{"formula": "Mg2STe", "sg": "I-42d", "case": "at 3 GPa", "xc": "vdW-DF-C09", "average volume per atom [Å^3/atom]": 26.5}
{"formula": "Mg4PbSe5", "sg": "Imm2, no. 44", "xc": "DFT (PBEsol)", "average volume per atom [Å^3/atom]": 28.2}
{"formula": "tellurium trioxide (TeO3)", "sg": "R-3c, no. 167", "experiment": "volume = 11.27 Å³/atom (diffraction)", "xc": "r2SCAN+D3(BJ)", "average volume per atom [Å^3/atom]": 11.4}
{"formula": "As4Ga2MgSn", "sg": "I-42m, no. 121", "xc": "TM", "average volume per atom [Å^3/atom]": 24.7}
{"formula": "BiSb3STe5", "sg": "Pm", "case": "+2.4% uniaxial strain along [001]", "xc": "rVV10", "average volume per atom [Å^3/atom]": 33.6}
{"formula": "Cd4S3Te", "sg": "Pmn21, no. 31", "xc": "PBEsol+D3(BJ)", "average volume per atom [Å^3/atom]": 26.4}
{"formula": "MgO3Zn2", "sg": "I4/mmm, no. 139", "case": "at 3 GPa", "xc": "rigid-ion Morse (force field)", "average volume per atom [Å^3/atom]": 9.1}
{"formula": "MgBiS2Br", "sg": "C2/m", "xc": "PET-MAD-S 1.6 (machine-learned potential)", "average volume per atom [Å^3/atom]": 24.1}
{"formula": "B2Ga2InP5", "sg": "Cm, no. 8", "xc": "MACE-MPA-0 (machine-learned potential)", "average volume per atom [Å^3/atom]": 17.6}
{"formula": "rutile SnO2", "sg": "P42/mnm", "experiment": "volume = 11.92 Å³/atom (diffraction)", "xc": "DFT-LDA", "average volume per atom [Å^3/atom]": 11.7}
{"formula": "Ge3Pb3C2", "sg": "Pmm2", "xc": "DFT-LDA", "average volume per atom [Å^3/atom]": 20.5}
{"formula": "Mg4GeSiO8", "sg": "P3m1", "xc": "PET-OMAD-S+D3(BJ) (machine-learned potential)", "average volume per atom [Å^3/atom]": 10.5}
{"formula": "CoNi3", "sg": "C2/m, no. 12", "xc": "DFT (PBEsol)", "average volume per atom [Å^3/atom]": 10.4}
{"formula": "Al2In4PSb5", "sg": "P3m1, no. 156", "xc": "r2SCAN meta-GGA", "average volume per atom [Å^3/atom]": 31.6}
{"formula": "Cd3Mg2S3Se2", "sg": "R3m, no. 160", "xc": "OFR2", "average volume per atom [Å^3/atom]": 25.1}
{"formula": "AgAsS4Sn", "sg": "Imma, no. 74", "xc": "DFT (PBEsol)", "average volume per atom [Å^3/atom]": 21.6}